According to GGA-PBEsol, Ag$_{2}$AuBaMg (Imm2) has an electronic DOS in a window of about ±0.2 eV centered on the Fermi energy of 0.435 states/eV per atom, an arithmetic mean of the Voigt and Reuss shear moduli of 16.34 GPa, a Hill-averaged Young's modulus of 44.54 GPa, a Drude ħω_p (rms average over x, y and z) of 4.570 eV, a directionally averaged resistivity–mean free path product of 16.18 10⁻¹⁶ Ω m² and a Hill-averaged Poisson ratio of 0.363.
According to PET-OMat-S (machine-learned potential), BaGeMn (P4/nmm) ((100) biaxial strain, ε = -1%) has a minimum optical phonon frequency ω$_{min}$ at the Γ point (imaginary modes negative) of 53.02 cm-1.
At the r²SCAN level, scheelite-type ScVO4 (I41/a) (+1% biaxial strain in the (110) plane) shows a computed minimum direct band gap of 2.716 eV. Measurements on unstrained ScVO4 (I41/amd) find an optical gap of 3.49 eV (77 K, lowest band of the luminescence excitation spectrum).
According to PET-OMat-S (machine-learned potential), RbTe$_{2}$Y (R3m) has a single-crystal elastic constant C44 of 13.91 GPa, a Hill-averaged Poisson ratio of 0.261, a v$_{L}$ (polycrystal) of 3.154 km/s, a S-wave velocity of the polycrystalline material of 1.794 km/s and a θ$_{D}$ from elastic constants of 176.4 K.
At the RPA@r2SCAN level, Al$_{4}$CuGaO$_{8}$ (R3m) shows a CuGa$_{5}$O$_{8}$–CuAl$_{5}$O$_{8}$ mixing energy (F$\bar{4}$3m endmembers as reference) of 13.22 meV/atom.
At the MS0 level, LaLiSSe$_{2}$Sr (Cmcm) (remark: doubtful: it includes the strain energy of another functional's geometry) shows a ΔE$_{f}$ of -2.02 eV/atom.
According to PET-OMat-S (machine-learned potential), AsPtRh (F$\bar{4}$3m) has an average volume per atom of 16.6 A^3/atom.
According to HSE06, Ag$_{2}$Al$_{3}$Ta (P4mm) has a computed band gap E$_{g}$ of 0.00 eV.
At the WC level, N$_{2}$STi$_{2}$ (I4/mmm) shows an average volume per atom of 16.5 A^3/atom.
According to r²SCAN, A15 AuV$_{3}$ (keeping the V$_{3}$Ga lattice) (remark: without LO-TO splitting) has an ω$_{max}$(Γ) of 317 cm-1.
At the HSE06+D3(BJ) level, BiHS$_{2}$ (C2/m) shows a computed band gap E$_{g}$ of 1.58 eV.
At the r2SCAN+rVV10 level, Ca$_{4}$NPTe (Cmcm) shows an electron effective mass m* of 0.34 m0.
According to Stillinger-Weber (force field), HgSe$_{4}$TeZn$_{4}$ (Imm2) has a minimum optical phonon frequency ω$_{min}$ at the Γ point (imaginary modes negative) of 44.31 cm-1.
According to r2SCAN+SOC, Sb$_{2}$Sc$_{3}$Se (Immm) has an average volume per atom of 23.8 A^3/atom.
According to HSE06, CuNiPtSc (Pmmm) has a ΔE$_{f}$ of -0.71 eV/atom.
At the MEAM (force field) level, Li (Im$\bar{3}$m) (ε = +2.4% along [001], all other strain components zero) shows an elastic strain energy of 2.024 meV/atom and an axial stress under uniaxial loading (tensile positive) of 0.782 GPa.
At the GGA-PBEsol level, SSbSc$_{2}$ (R3m) shows a minimum optical phonon frequency ω$_{min}$ at the Γ point (imaginary modes negative) of 151.2 cm-1, a ρ$_{ab}$ (phonon-limited, 300 K) of 62.34 μΩ-cm, an e-ph resistivity at 300 K (I ∥ c) of 164.8 μΩ-cm, a total EPC strength λ of 0.516 and a 300 K electron mean free path of 2.756 nm.
According to MACE-MPA-0 (machine-learned potential), AlIn$_{2}$N$_{5}$Sc$_{2}$ (R3m) has a minimum optical phonon frequency ω$_{min}$ at the Γ point (imaginary modes negative) of 74.05 cm-1.
At the HSE06 level, BaGe$_{2}$PtSn (Fmm2) shows a computed band gap E$_{g}$ of 0.00 eV.
According to BLYP, CaPtIn2 (Cmcm) has a computed band gap E$_{g}$ of 0.00 eV. Experimentally, it has a band gap of 0 eV (metallic, no gap).
According to HSE06, AlSc$_{2}$Zn (P4/mmm) ((110) biaxial strain, ε = +2%) has an electronic DOS in a window of about ±0.2 eV centered on the Fermi energy of 0.427 states/eV per atom, a ⟨v$_{F}$⟩ of 4.648 10⁵ m/s, an elastic strain energy of 8.711 meV/atom and a ⟨σ$_{∥}$⟩ (tension positive) of 3.494 GPa.
At the HSE06 level, C$_{2}$NbTa (P$\bar{6}$m2) shows an electronic DOS in a window of about ±0.2 eV centered on the Fermi energy of 0.368 states/eV per atom and a ⟨v$_{F}$⟩ of 7.082 10⁵ m/s.
At the GGA-PBEsol level, C$_{4}$Nb$_{3}$Zr$_{3}$ (C2) (remark: without LO-TO splitting) shows an ω$_{max}$(Γ) of 665 cm-1.
At the GGA-PBEsol level, Au$_{2}$RhSc (P4/mmm) shows an average volume per atom of 16.2 A^3/atom.
At the LAK level, Zr4BN3 (Pm-3m) shows a ΔE$_{f}$ of -1.58 eV/atom.
At the GGA-PBEsol level, PTaTi (Pmmn) (remark: without LO-TO splitting) shows an ω$_{max}$(Γ) of 381 cm-1.
At the r²SCAN level, LaNO$_{2}$Y$_{2}$ (P$\bar{3}$m1) (remark: doubtful: the average over energy may be far from the value at the Fermi level itself, and can even change the other way) shows an electronic DOS in a window of about ±0.2 eV centered on the Fermi energy of 0.191 states/eV per atom.
At the r²SCAN level, Ge$_{2}$HfTa$_{2}$Zr (I4mm) shows an average volume per atom of 18.4 A^3/atom.
According to r²SCAN, Ga$_{3}$MoZn$_{3}$ (R$\bar{3}$m) has an electronic DOS in a window of about ±0.2 eV centered on the Fermi energy of 0.398 states/eV per atom.
According to HSE06, 2H-BaNiO3 (P63/mmc) (remark: without LO-TO splitting) has an ω$_{max}$(Γ) of 667 cm-1.
According to LDA, CdMgS$_{4}$Zn$_{2}$ (R3m) (uniaxial strain ∥ [11$\bar{2}$0]: -3.6%) has a computed band gap E$_{g}$ of 1.63 eV.
At the r²SCAN level, GeLi$_{2}$Se$_{2}$Te (Imm2) ((001) biaxial strain, ε = +3%) shows a lattice parameter a of 4.251 Å, a b lattice parameter of 12.66 Å, a c-axis length of 5.900 Å, a density of 3.893 g cm⁻³, a mean nearest-neighbour distance of 2.458 Å and a shortest Te–X distance (X in the first shell) of 2.692 Å.